Calculated properties

* HfSiC2 (P63mc): PBEsol directional harmonic mean hole mass ⟨1/mh*⟩⁻¹ 1.241 m_e
* Ag-Ni-Sn compound Ag2NiSn (Pm), (001)-plane biaxial strain: +2.4%: PBEsol calculated band gap 0.00 eV
* hcp lanthanum metal, (0001)-plane biaxial strain: +1.6%: PBEsol volume per atom 35.3 Å³ per atom [measured: unstrained La (Fm-3m): volume 37.13 Å³/atom (diffraction)]
* strontium niobium titanium oxide (Sr2NbTiO6) (P4/mmm): MACE-MPA-0 (machine-learned potential) frequency of the lowest Γ-point optical mode (negative values denote imaginary frequencies) 72.70 cm^-1
* tungsten(IV) selenide, atomically thin sheet, with the lattice vectors of WS2: PBEsol electron effective mass 0.49 m_e
* Ge3N8Si3 (C2), -0.5% uniaxial strain parallel to [100]: PBE (remark: doubtful) directional harmonic mean hole mass ⟨1/mh*⟩⁻¹ 1.415 m_e
* MnCoSeTe, sheet: revPBE (remark: doubtful) work function Φ 4.00 eV
* hafnium orthosilicate (F-43m): PBE0 calculated band gap 7.10 eV [measured: HfSiO4 (amorphous): band gap 6.0 eV]
* Mo-Ir compound Mo3Ir (Pmm2): PBEsol calculated band gap 0.00 eV [measured: Mo3Ir (Pm-3n): band gap 0 eV (a metal, no gap)]
* BAl2AsSb2 (Cm): WC (remark: doubtful: the gap is so narrow that the bands may be inverted) electron effective mass 0.25 m_e
* BrHgP (Cm): MACE-MPA-0 (machine-learned potential) (remark: doubtful: it includes the strain energy of another functional's geometry) E_form -0.05 eV per atom
* Mn-Au-Al compound MnAuAl4 (I422), under uniaxial strain of +1.5% in the [001] direction, other dimensions fixed: MACE-MPA-0 (machine-learned potential) energy difference ΔE with respect to the unstrained lattice 1.966 meV per atom, σ (uniaxial, tension positive) 2.533 GPa
* Al3AsP2 (P3m1), -1.5% uniaxial strain parallel to [0001]: LDA calculated band gap 1.31 eV
* MgPbSe2 (P3m1): vdW-DF2 (remark: without LO-TO splitting) highest-frequency Γ mode without LO–TO splitting 247 cm^-1
* lead hafnium oxide (I4/m), (001)-plane biaxial strain: +1%: PBEsol directional harmonic mean hole mass ⟨1/mh*⟩⁻¹ 1.125 m_e, energy difference ΔE with respect to the unstrained lattice 0.271 meV per atom, mean in-plane normal stress in the tension-positive convention 0.555 GPa
* ZrTi3Si3Ge (Pm), +3.6% biaxial strain in the (001) plane, other dimensions held: r2SCAN average nearest-neighbor distance 2.595 Å, shortest Ti–neighbor distance in the first coordination shell 2.621 Å, maximum first-shell bond length around titanium 2.988 Å